- Cs2SnS3 [C2/m]: PBE0 calculated bandgap 4.22 eV
- CaLaCrTiO6 [Pc]: r²SCAN+U calculated bandgap 2.40 eV
- Sb4Te3Se3 [Cm], start: r²SCAN: GW (G0W0@r²SCAN) calculated bandgap 0.10 eV; vs experimental value: Sb2Se1.5Te1.5 (alloy): optical gap 0.09 eV (optical properties)
- AgGaTe2 [I-42d]: HSE06 calculated bandgap 1.25 eV; vs experimental value: band gap 1.32 eV (chalcopyrite, 300 K)
- cubic BZO, start: r²SCAN: GW (G0W0@r²SCAN) calculated bandgap 5.18 eV; vs experimental value: band gap 5.0 eV (perovskite, powder, optical spectroscopy)
- anti-ThCr2Si2-type Ce₂BiO₂: r²SCAN+rVV10 calculated bandgap 0.00 eV
- Ga2SiSe [I-42d]: QSGW calculated bandgap 2.09 eV
- Bi₂GeS₄ [R3̄m]: HSE06 calculated bandgap 1.10 eV
- BaPd₄B [Pnma]: MS2 calculated bandgap 0.00 eV
- HgAs₂ [P3̄m1]: HSE06 calculated bandgap 0.38 eV
- Ba₂Ti₁₃O₂₂ [Cc]: r²SCAN+U calculated bandgap 0.72 eV
- Li2NiO3 [C2/m]: r²SCAN+U+rVV10 calculated bandgap 1.66 eV